Calculated properties

Within PBEsol+D3(BJ), CuHg2AlSe2S2 [Fmm2] is found to have a computed Eg of 0.25 eV.
Within DFT (LDA), Au5Ag [P2/m] is found to have a computed Eg of 0.00 eV.
Experiment gives unstrained RuAl (Pm-3m) a band gap of 0 eV (metallic, no gap). Within DFT-HSE06, CsCl-type RuAl (applied [001]–[110] shear of +1.5%) is found to have a computed Eg of 0.00 eV.
Within DFT-HSE06, InGaCdO4 [R3m] (on the lattice of InGaZnO4) is found to have a computed Eg of 2.69 eV.
Experimentally, In2O3 (bixbyite, Ia-3) has an optical gap of 3.71 eV. Within DD-RSH-CAM, In2O3 [C2/m] is found to have a computed Eg of 3.60 eV.
SrAu3Ag2 [P6/mmm] was studied in DFT-PBEsol, where its computed Eg equals 0.00 eV.
Within HSEsol, BaNiRuGe2 [F222] is found to have a computed Eg of 0.00 eV.
Ag2HgGeSSe3 [Cm] was studied in mBJ, where its computed Eg equals 0.72 eV.
Within DFT-HSE06, VW2 [I4/mmm] (+4.5% shear strain between [001] and [110]) is found to have a computed Eg of 0.00 eV.
Ba4PI4Br [C2/m] was studied in r2SCAN0, where its computed Eg equals 3.26 eV.
Measurements on In0.8Ga0.2As (alloy, zinc blende, F-43m) find a band gap of 0.52 eV (film, 300 K, photoluminescence). Within PBEsol0+SOC, In4GaAs5 [I-4] is found to have a computed Eg of 1.06 eV.
Within v2-sregTM, BaIrNiAs2 [I-4m2] is found to have a computed Eg of 0.00 eV.